Q: What does PBE0 give for CsRbMnF₆ (F4̄3m, #216)?
A: The computed bandgap is 6.28 eV.

Task: estimate the SCAN result for GaAlO₃ (Cm, #8).
Answer: computed bandgap 3.88 eV
In the lab, GaAlO3 (alloy, R-3c) shows a band gap of 6.45 eV (film, XPS energy-loss onset).